DFT results

crystal  space group  system  method  remark  result  measured
CdSrCs₂Cl₆  Fm-3m  neutral strontium-site vacancy, 40-atom cell, from the pure elements  MACE-MPA-0 (machine-learned potential)  -  formation energy 8.1 eV  -
ordered Hg₀.₂₅Zn₀.₇₅O  Pmn2₁  mercury-site gold, 1 in 4  HSE06  doubtful: it includes the strain energy of another functional's geometry  substitution energy 2.3 eV  -
In₂AuTi  P4/mmm  indium-site lead, 1 in 16  PBEsol  -  substitution energy 0.7 eV  -
CuAu-ordered CuInS2  P-4m2  Ge substituting for S, 1 in 16  PBEsol  -  substitution energy 2.3 eV  -
orthorhombic Pt₃Si  -  platinum-site cobalt (site 2 of 2), 1 in 24  r²SCAN  -  density of states within about 0.4 eV of the Fermi level 0.319 states/eV per atom; spin polarisation near the Fermi level -6.60 %; net spin moment of the cell 1.694 μB; largest spin moment on one atom 1.829 μB  -
PtVHf₂  P4/mmm  (110) surface plane, 9.2 Å film  BLYP  doubtful  work function 3.3 eV  -
Au2ZnGeS4  Pmn21  -  PBEsol  -  mean electron effective mass 0.36 electron masses  -
cubic antiperovskite SnSr₃O  -  tin-site arsenic, 14.3% As  r²SCAN+rVV10  -  calculated gap between filled and empty levels 0.000 eV  -
Sn₂Ca₄N  I4₁/amd  -  r²SCAN+SOC  -  density of states within about 0.4 eV of the Fermi level 0.450 states/eV per atom  -
Cu3AlS4  I-42m  neutral Cu vacancy (site 2 of 2), 40-atom cell, from the pure elements  PBEsol  -  formation energy 1.7 eV  -
AlMnSi  Pnma  neutral antisite silicon on the manganese sublattice, 24-atom cell  PBEsol  doubtful: the moment doesn't fit the electron count, so bands are partly filled on this k-mesh  net spin moment of the cell 2.251 μB; largest spin moment on one atom 0.695 μB  -
PtRu  P4/nmm  neutral platinum-site vacancy, 36-atom cell  HSE12  -  density of states within about 0.4 eV of the Fermi level 0.652 states/eV per atom  -
ordered HfS₁.₆Se₀.₄  -  neutral antisite selenium on the sulfur sublattice (site 2 of 4) in a sheet, 30-atom cell  r²SCAN  -  ionization potential 6.4 eV  -
clinopyroxene FeCaGe₂O₆  -  (001) surface plane, 10.4 Å film  r²SCAN  -  ionization potential 3.3 eV  -
InZn₃Ag₃  P6₃/m  (0001) surface plane, 4.6 Å film  r²SCAN  -  mean distance to the nearest neighbour 2.747 Å; distance between the film's outermost nuclei 2.949 Å; shortest distance between two atoms 2.717 Å  -
MgCdZn2Te4  P3m1  (11-20) surface, 6.6 Å film  HSE06  -  electron affinity 3.1 eV  -
NbHf₂TiC₄  R3m  -  AM05  -  density of states within about 0.2 eV of the Fermi level 0.241 states/eV per atom  -
NiCo₃As₃S₅  R3  cobalt-site zinc, 1 in 6  GAM  -  density of states within about 0.4 eV of the Fermi level 0.447 states/eV per atom  -
Na₃PS₄  Pmn2₁  -  r²SCANh  -  calculated band gap 4.0 eV  Na3PS4 (P-421c): band gap = 4.05 eV (powder, UV-vis diffuse reflectance)
Ga₃In₃As₂Sb₄  P3m1  indium-site cadmium (site 1 of 3), 1 in 9  LDA  doubtful  net spin moment of the cell 0.334 μB; largest spin moment on one atom 0.033 μB  -
L10 FeNi  -  (110) surface plane, 7.0 Å film  EAM (force field)  -  surface energy 1.7 J/m²  -
HfSnS2Te2  P2/m  -  r²SCAN+D3(BJ)  -  volume 27 Å³ per atom  -
MoTe₂  -  molybdenum-site aluminum in a sheet, 25% Al  r²SCAN  -  work function 4.8 eV  -
Al₂CS  I-42d  (110) surface plane, 5.3 Å film  WC  -  ionization potential 5.2 eV  -